Calculated properties

Calculations on YTiTaO6 (yttrium titanium tantalate) [P312] with r2SCAN meta-GGA yield a V/N of 12 Å³/atom.
Calculations on L21 YPd2In with r2SCAN meta-GGA yield a V/N of 19 Å³/atom.
With r2SCAN meta-GGA, we obtain for RbTaO2(OH)2 [Ama2] a V/N of 14 Å³/atom.
Calculations on ZnF3 [I4/mcm] with DFT (PBEsol) yield a V/N of 13 Å³/atom.
Calculations on InHf2SbTe2 [P-4m2] with r²SCAN+rVV10 yield a V/N of 24 Å³/atom.
With r²SCAN+rVV10, we obtain for PtGeSe [P213] a V/N of 18 Å³/atom. When PtGeSe (Pca21) is measured, the volume is 18.24 Å³/atom (diffraction).
With r²SCAN+rVV10, we obtain for NaLi2Al3F12 [C2/c] a V/N of 13 Å³/atom.
With r²SCAN+D4, we obtain for CuNb2Se4 [P3m1] a V/N of 20 Å³/atom.
With r²SCAN+rVV10, we obtain for LiSbS2 [P41212] a V/N of 21 Å³/atom.
Calculations on Mg2Al2PbC2 [P-3m1] with r²SCAN+rVV10 yield a V/N of 15 Å³/atom.
With r²SCAN+rVV10, we obtain for tiemannite (mercury selenide) a V/N of 29 Å³/atom. Experimentally, it has a volume of 27.98 Å³/atom (diffraction).
Calculations on BiTaO4 (bismuth tantalate) [C2/c] with r²SCAN+rVV10 yield a V/N of 14 Å³/atom. Experiment gives BiTaO4 (Pnna) a volume of 13.72 Å³/atom (diffraction).
With r2SCAN meta-GGA, we obtain for KLiSe [P4/nmm] a V/N of 24 Å³/atom. As measured, KLiSe (P4/nmm) has a volume of 24.62 Å³/atom (diffraction).
Calculations on LaAgBi2 [P4/nmm] with r2SCAN meta-GGA yield a V/N of 29 Å³/atom.
Calculations on Ca3PtN4 [Immm] with r²SCAN+rVV10 yield a V/N of 13 Å³/atom.
Calculations on Pb2HgO2Cl2 [C2/m] with r²SCAN+rVV10 yield a V/N of 22 Å³/atom.
Calculations on In3AsSe2S [Pmn21] with HSE06+D3 yield a V/N of 27 Å³/atom.
With r2SCAN meta-GGA, we obtain for LiMg3Au4Ge4 [I-42m] (non-spin-polarized) a V/N of 19 Å³/atom.
With HSE06 hybrid DFT, we obtain for LuAuO2 [R-3m] a V/N of 16 Å³/atom.
With r2SCAN meta-GGA, we obtain for Y2ScGa6 [P6/mmm] a V/N of 20 Å³/atom.
Calculations on LiLaMo3O8 [P3m1] with DFT-LDA yield a V/N of 12 Å³/atom.
With r2SCAN meta-GGA, we obtain for Y2Ni2Ga7Ge [I4mm] a V/N of 17 Å³/atom.
Calculations on CoPdO2 (palladium cobaltate) [P63/mmc] with r2SCAN meta-GGA yield a V/N of 10 Å³/atom.
Calculations on L21 LaAg2In with r²SCAN+rVV10 yield a V/N of 23 Å³/atom. Experiment gives it a volume of 22.90 Å³/atom (diffraction).